Compound, Space group, System, experiment, Theory, Result
LaZn3As3, Pnma, -, -, r²SCANh, ΔE_f -0.76 eV atom⁻¹
monoclinic Ti4PbCa3O12, No. 6, -, -, DFT (r2SCAN), calculated band gap 2.18 eV
TiFe14Ge, Cmmm, -, -, DFT (r2SCAN), bulk modulus K 167 GPa
cubic MoAg2O4, -, -, "volume 14.45 Å³/atom (298 K, diffraction)", DFT (r2SCAN), atomic volume 14.4 Å³ per atom
cubic Ir6Sc2B, No. 225, -, -, DFT (r2SCAN), net spin moment 0.00 μ_B/atom
orthorhombic MgBaF4, No. 63, -, -, "a hybrid's calculation of manganese's light (HSE06 ΔSCF on r²SCAN+U's structure, scaled to measurement)", E_em(Mn²⁺) 1.841 eV
tetragonal Hg4MgTe5, No. 82, -, -, r²SCAN+rVV10, atomic volume 34.4 Å³ per atom
orthorhombic HfBa2O4, No. 55, face: (0 1 0), -, r²SCAN+rVV10, mean surface energy of the equilibrium morphology 0.61 J m-2; area fraction of the dominant facet family in the Wulff shape 74 %; equilibrium crystal shape (ECS) flatness 1.56; crystal elongation from the Wulff construction 1.7; sphericity of the equilibrium crystal shape 0.792; energy of formation for a particle 5 nanometres in size -3.250 eV atom⁻¹
SrInBi2, P4/nmm, (101) surface, -, r²SCAN+rVV10, E_vac − E_F 3.86 eV
cubic perovskite FeSrO3, No. 221, -, bulk modulus 146 GPa, r²SCAN+U, bulk modulus K 165 GPa
monoclinic ZrTeS, No. 11, -, -, r²SCAN+rVV10, volumetric mass density 4.94 g/cm³; energy above the convex hull of competing phases 14 meV per atom; cohesive energy per atom 5.27 eV atom⁻¹
tetragonal Cu32SrBa15O32, No. 119, -, -, hybrid DFT (HSE06), net spin moment 0.00 μ_B/atom
Pd2AuGa, P4/mmm, -, -, r²SCAN+rVV10, volumetric mass density 13.24 g/cm³; energy above the convex hull of competing phases 18 meV per atom; cohesive energy per atom 4.41 eV atom⁻¹; N(E_F) 0.29 per eV per atom
orthorhombic PdCuO2, No. 47, -, -, DFT (r2SCAN), largest atom-resolved magnetic moment 0.51 μ_B; J_s 0.00 T; spin polarization ratio at the Fermi energy (absolute value) 0.00 %; ferromagnetic stabilization energy relative to the lowest competing magnetic order -32 meV per magnetic atom
rhombohedral BeCu4Er, No. 160, -, -, DFT (r2SCAN), volumetric mass density 8.98 g/cm³; energy above the convex hull of competing phases 20 meV per atom; N(E_F) 0.39 per eV per atom
cubic Al2Pd, No. 225, -, -, DFT (r2SCAN), shear modulus of elasticity 38 GPa; tensile modulus 103 GPa
D023 Al3Hf, No. 139, (112)-oriented surface, -, DFT (r2SCAN), E_vac − E_F 4.24 eV
BaAu2SnS4, C2221, -, -, hybrid DFT (HSE06), calculated band gap 1.66 eV
PbMgCdO4, P4122, -, -, r²SCAN+rVV10, ΔE_f -1.70 eV atom⁻¹
monoclinic AlScMgO4, No. 10, neutral oxygen-site vacancy, -, hybrid DFT (HSE06), vacancy-induced Δμ_tot 0.00 μ_B
rhombohedral YKTe2, No. 166, neutral tellurium-site vacancy, -, r²SCAN+rVV10, vacancy-induced Δμ_tot 0.00 μ_B
defect chalcopyrite Ga2CdS4, No. 82, -, density 4.03 g/cm³ (defect chalcopyrite), DFT (r2SCAN), volumetric mass density 3.95 g/cm³; energy above the convex hull of competing phases -30 meV per atom; cohesive energy per atom 3.50 eV atom⁻¹
Ag2HgSnS4, Pmn21, "neutral Ag vacancy, Ag-rich", -, r²SCAN+rVV10, E_f 0.80 eV
Hg3Cd8OsTe12, P1, -, -, r²SCAN+rVV10, largest atom-resolved magnetic moment 0.98 μ_B; J_s 0.00 T; ferromagnetic stabilization energy relative to the lowest competing magnetic order -12 meV per magnetic atom